compound	space group	system	experiment	functional	volume [Å3/atom]
LiMoOsAl	F-43m	+1.2% biaxial strain in the (001) plane	-	HSE06	13.7
In3BiPt	Cm, monoclinic	-	-	HSE06	26.7
CaAg4P2	Cmmm, orthorhombic	+1.6% biaxial strain in the (001) plane	-	HSE06	18.9
RbCuAg2TeSe	Cm, monoclinic	-	-	LDA	28.6
TaPdRhAl	I4/mmm	-	-	r²SCAN	14.7
ZrNi2Si2	I4/mmm, tetragonal	-0.75% biaxial strain in the (110) plane	unstrained ZrNi2Si2 (I4/mmm): volume = 13.61 Å³/atom (diffraction)	HSE12s	13.3
Cd3ZnS2Te2	R3m, rhombohedral	-	-	r²SCAN	28.4
CsLaZnTe3	Cmcm, orthorhombic	-	volume = 37.97 Å³/atom (153 K, diffraction)	r²SCAN	39.7
TiPtCu4	F-43m, cubic	-	-	r²SCAN+SOC	12.6
BaNi2Cd	R-3m, rhombohedral	-	-	LDA	21.3
hcp Ag	P63/mmc, hexagonal	+1% biaxial strain in the (11-20) plane	unstrained Ag (P63/mmc): volume = 17.81 Å³/atom (diffraction)	PET-OMat-S (machine-learned potential)	18.0
NbPd	Pmma	-	-	GGA-PBEsol	15.8
PdNiGe	P4/nmm, tetragonal	-	-	LDA	13.0
Mg2NbPd3	P4/mmm, tetragonal	+2% biaxial strain in the (100) plane	-	HSE06	16.1
CdSe	Fm-3m, cubic	at 2 GPa	CdSe (P63mc) at ambient pressure: volume = 28.05 Å³/atom (diffraction)	CHGNet 0.3.0 (machine-learned potential)	23.5
Cd3SnS2Te2	P3m1	at 6 GPa	-	HSE06	28.3